Compound  Symmetry  Case  experimental value  Method  Remark  Result
monoclinic HgCd$_{4}$MgSeS$_{5}$  Cm, no. 8  -  -  PBE0@PBE  -  calculated band gap 2.6 eV
SnGe  R-3m  -  -  DFT (PBEsol)  -  lattice constant a 4.320 Å; lattice constant c 21.18 Å
orthorhombic tin(II) oxide  Pmn2$_{1}$, no. 31  atomically thin sheet, 2 layers  SnO (P4/nmm): optical gap = 4.2 eV (nanostructure, 1 layer, electron energy-loss onset)  DFT-LDA  -  calculated band gap 2.0 eV
cubic cerium monosulfide  Fm$\bar{3}$m, no. 225  (110)-oriented surface, 10.1 Å film  CeS (phase not stated): work function = 3.66 eV (1500 K, thermionic emission)  DFT (PBE)  -  work function 2.4 eV
monoclinic Si$_{4}$CGe$_{3}$  Pm, no. 6  neutral C vacancy (VC) (site 2 of 2), 32-atom cell, from the pure elements  -  DFT (PBE)  -  defect formation energy 0.2 eV
InAs  -  (110) film, about 11 Å thick, with Sb for the outermost As  -  SCAN  -  ionization potential 4.6 eV
hexagonal H$_{4}$NF  -  C-on-N substitution (CN), 1 in 6  -  r2SCAN meta-GGA  -  lattice constant a 4.622 Å; lattice constant c 7.012 Å; mean distance from the doped site to its 4 nearest neighbours 1.241 Å; change in volume per atom 7.915 %
monoclinic barium diazenide  C2/c, no. 15  (010)-oriented surface, 8.7 Å film  -  DFT (PBE)  -  density of states within about 0.2 eV of the Fermi level 0.509 states/eV per atom
HfSnGe2Si4O16  C2  -  -  DFT (PBEsol)  -  mean electron mass 0.75 electron masses
rhombohedral potassium metaniobate  R3m, no. 160  neutral K vacancy (VK), 35-atom cell  -  DFT (PBE)  -  net spin moment of the cell 0.988 μB; largest spin moment on one atom 0.052 μB
monoclinic Nb$_{2}$Ta$_{2}$AsP$_{3}$  C2, no. 5  Si-on-P substitution (SiP) (next to 4 Nb and 2 Ta), 16.7% Si  -  r2SCAN meta-GGA  doubtful  density of states within about 0.4 eV of the Fermi level 0.289 states/eV per atom
1T-nickel ditelluride  P$\bar{3}$m1, no. 164  (10$\bar{1}$0)-oriented surface, 13.3 Å film  -  DFT (PBEsol)  -  mean distance to the nearest neighbour 2.511 Å; distance between the film's outermost nuclei 11.86 Å; shortest distance between two atoms 2.489 Å
orthorhombic Al$_{12}$NbTa$_{2}$Ti  Pmmm, no. 47  -  -  r2SCAN meta-GGA  -  lattice constant a 3.826 Å; lattice constant b 7.658 Å; lattice constant c 8.546 Å
Al2BP3  I-4m2  -  -  HSE06@PBE  -  calculated smallest direct gap 1.808 eV
tetragonal ZnLaSbO  P4/nmm, no. 129  -  a = 4.226, c = 9.538 Å (powder, 293 K, X-ray diffraction)  DFT (PBE)  -  lattice constant a 4.248 Å; lattice constant c 9.640 Å; density 6.531 g/cm³; mean distance to the nearest neighbour 2.580 Å; shortest distance between two atoms 2.416 Å
tetragonal zirconium(IV) oxide  P4$_{2}$/nmc, no. 137  (100)-oriented surface, 3.6 Å film  -  DFT (PBEsol)  -  ionization potential 6.1 eV
rhombohedral cesium hexafluorobromate(V)  R$\bar{3}$, no. 148  (11$\bar{2}$0)-oriented surface, 11.9 Å film  -  HSE06@PBE  -  ionization potential 9.1 eV
GeSiO4  C2221  -  -  r2SCAN meta-GGA  -  lattice constant a 7.034 Å; lattice constant b 7.042 Å; lattice constant c 6.940 Å; density 3.182 g/cm³; mean distance to the nearest neighbour 1.640 Å; mean distance from Ge to its 4 nearest neighbours 1.735 Å
orthorhombic Al$_{9}$Nb$_{2}$Ta  Immm, no. 71  (001)-oriented surface, 17.2 Å film  -  DFT-LDA  -  density of states within about 0.2 eV of the Fermi level 0.346 states/eV per atom
monoclinic GeSi$_{2}$N$_{4}$  Pm, no. 6  neutral Ge vacancy (VGe) (site 2 of 2), 28-atom cell, from the pure elements  -  MACE-MPA-0 (machine-learned potential)  -  defect formation energy 9.2 eV
beta-manganese(II) pyrovanadate  -  neutral O vacancy (Vac$_{\mathrm{O}}$) (2-fold site), 33-atom cell  -  DFT (PBE)  -  net spin moment of the cell 32 μB; largest spin moment on one atom 3.765 μB
hexagonal Ga$_{3}$Y  P6$_{3}$/mmc, no. 194  -  -  DFT (PBE)  -  density of states within about 0.4 eV of the Fermi level 0.275 states/eV per atom
monoclinic Hf$_{3}$Sn$_{4}$GeN$_{8}$  Pm, no. 6  -  -  mBJ  -  calculated band gap 1.7 eV
ordered Al<sub>0.5</sub>In<sub>0.25</sub>Ga<sub>0.25</sub>As<sub>0.5</sub>Sb<sub>0.5</sub>  Pmm2  -  -  DFT (PBEsol)  -  density 4.837 g/cm³; mean distance to the nearest neighbour 2.550 Å; lattice constant a 4.261 Å; lattice constant b 8.499 Å; lattice constant c 5.990 Å; mean distance from In to its 4 nearest neighbours 2.702 Å